Task: estimate the DFT (PBE) result for TaNbCo₄ intermetallic [P3̄m1] ((0001) in-plane biaxial strain of +1%).
Answer: lattice parameter a 4.815 Å, c-axis lattice parameter 7.672 Å, theoretical density 10.99 g/cm^3, ⟨dNN⟩ 2.504 Å, shortest Co nearest-neighbour distance 2.371 Å and maximum first-shell bond length around cobalt 2.444 Å

Q: What does DFT (LDA) give for rutile (TiO₂) ((100) in-plane biaxial strain of +3%)?
A: The strain energy is 18.14 meV/atom and the mean in-plane stress σ∥ (positive = tensile) is 9.913 GPa.

Task: estimate the EAM (force field) result for Co₃NiFe₄ intermetallic [Im3̄m] (-1.5% [001] uniaxial strain).
Answer: strain energy 0.470 meV/atom and longitudinal stress in uniaxial tension (+) or compression (−) -0.887 GPa

Task: estimate the SevenNet-0 (machine-learned potential) result for BeHg₂ZnTe₄ (beryllium mercury zinc telluride) [Pmm2].
Answer: formation enthalpy -0.29 eV atom⁻¹

Q: What does DFT (LDA) give for CdZnSSe [P3m1]?
A: The average electron effective mass is 0.08 m_e.

Task: estimate the MACE-MPA-0 (machine-learned potential) result for ZnCdTe₂ (zinc cadmium telluride) [I4̄2d].
Answer: relative energy E_rel (reference: P4̄m2 structure) -7.41 meV/atom

Q: What does DFT (r2SCAN) give for ZrTi₃O₈ (zirconium titanium oxide) [P2/m] ((010) plane strained biaxially by -3%, remaining dimensions unchanged)?
A: The calculated band gap Eg is 2.53 eV.

Task: estimate the DFT (PBE) result for AuAgZn₆ intermetallic [R3̄m].
Answer: average volume per atom 15.6 Å3/atom

Q: What does DFT (PBE) give for Nb₅Cr₄Ni₄Ge (niobium chromium nickel germanide) [I4/mcm]?
A: The formation enthalpy is 0.01 eV atom⁻¹.

Q: What does MS2 give for TiTaNbC₃ (titanium tantalum niobium carbide) [P3m1]?
A: The calculated band gap Eg is 0.00 eV.

Task: estimate the PET-OMAD-S (machine-learned potential) result for PbGe₉ (lead germanide) [Cm].
Answer: incompressibility 57 GPa

Task: estimate the DFT (PBEsol) result for Ti2MoNiSi4 [Pm].
Answer: average volume per atom 13.9 Å3/atom

Task: estimate the rev-vdW-DF2 result for 1T-TiSSe (remark: without LO-TO splitting).
Answer: highest optical phonon frequency at Γ 353 cm-1

Q: What does DFT (PBE) give for La2GaAl2As [Imm2]?
A: The average volume per atom is 24.1 Å3/atom.

Q: What does rev-vdW-DF2 give for rocksalt GeS?
A: The theoretical density is 4.395 g/cm^3, the ⟨dNN⟩ is 2.704 Å, the lattice parameter a is 5.409 Å and the d_min(Ge–any atom) is 2.704 Å.
In experiments on GeS (amorphous), the density is 3.31 g/cm³ (freshly precipitated powder).

Q: What does DFT (r2SCAN) give for Cd₃SSe₂ [R3] ((0001) plane strained biaxially by +3%, remaining dimensions unchanged)?
A: The mh* (harmonic average over directions) is 0.285 m_e and the mean in-plane stress σ∥ (positive = tensile) is 3.246 GPa.

Q: What does DFT (PBEsol) give for hcp Ti ((0001) in-plane biaxial strain of +1%)?
A: The average volume per atom is 16.9 Å3/atom.
Experimentally, unstrained Ti (P63/mmc) has a volume of 17.64 Å³/atom (diffraction).

Q: What does DFT (PBE) give for NaVOH₃ [P1̄] (remark: not the ground state)?
A: The formation enthalpy is -0.55 eV atom⁻¹.

Q: What does CHGNet 0.3.0 (machine-learned potential) give for WNi intermetallic [P4/mmm] ((001) plane strained biaxially by +1.6%, remaining dimensions unchanged)?
A: The strain energy is 10.52 meV/atom and the mean in-plane stress σ∥ (positive = tensile) is 7.642 GPa.

Q: What does DFT (PBE) give for Cs₂PtC₂ (cesium platinum carbide) [P3̄m1] (+1.5% [0001] uniaxial strain) (remark: doubtful)?
A: The average electron effective mass is 0.39 m_e.

Task: estimate the B3LYP result for Ba₂SrTi₃O₉ (barium strontium titanium oxide) [Pm] ((001) in-plane biaxial strain of +1.2%).
Answer: calculated smallest direct gap 4.043 eV

Task: estimate the MACE-MPA-0+D3(BJ) (machine-learned potential) result for Cs₂PbO₃ (cesium lead oxide) [Cmcm] ((001) in-plane biaxial strain of +1%).
Answer: strain energy 1.137 meV/atom and mean in-plane stress σ∥ (positive = tensile) 0.777 GPa

Q: What does DFT (r2SCAN) give for SnHg2Zn2S5 [Imm2]?
A: The average volume per atom is 23.8 Å3/atom.

Q: What does DFT (PBEsol) give for orthorhombic Co₂P (-2.25% [001] uniaxial strain)?
A: The average volume per atom is 10.2 Å3/atom.
Experimentally, unstrained Co2P (Pnma) has a volume of 10.92 Å³/atom (diffraction).

Task: estimate the DFT (PBEsol) result for LaN₃O₆ [R3m] ((0001) in-plane biaxial strain of -2.4%).
Answer: strain energy 4.065 meV/atom and mean in-plane stress σ∥ (positive = tensile) -1.936 GPa

Q: What does MACE-MPA-0 (machine-learned potential) give for BaPd₂Bi₂ intermetallic [P4/mmm] (remark: doubtful: it relaxed to a cell whose proportions differ from the given one's by over 8%)?
A: The lowest optical phonon frequency at Γ (imaginary shown as negative) is 50.75 cm-1.

Q: What does DFT (LDA) give for CdHgTe₂ (cadmium mercury telluride) [P4/mmm] (+0.75% [001] uniaxial strain)?
A: The average volume per atom is 26.5 Å3/atom.

Task: estimate the PET-OMat-S (machine-learned potential) result for WMoO₆ (tungsten molybdenum oxide) [Cmm2] (relaxed from Cmm2 form 1).
Answer: average volume per atom 14.4 Å3/atom

Task: estimate the DFT (PBEsol) result for Rb₂SbBr₆ [Fm3̄m].
Answer: lattice parameter a 10.62 Å, theoretical density 4.287 g/cm^3, ⟨dNN⟩ 2.917 Å, shortest Sb nearest-neighbour distance 2.678 Å and maximum first-shell bond length around antimony 2.678 Å
In the lab, it shows a = 10.67 Å (K2PtCl6 type).

Task: estimate the DFT (PBE) result for Mo₂Fe intermetallic [Fmmm].
Answer: spin polarization near the Fermi level 4.45 % and largest local magnetic moment (spin contribution) 2.207 Bohr magnetons

Q: What does revPBE give for BaMgS₂ (barium magnesium sulfide) [R3̄m]?
A: The average volume per atom is 25.5 Å3/atom.

Task: estimate the PBE+D2 result for SiO₂ [P6₂22].
Answer: relative energy E_rel (reference: Ima2 structure) -17.06 meV/atom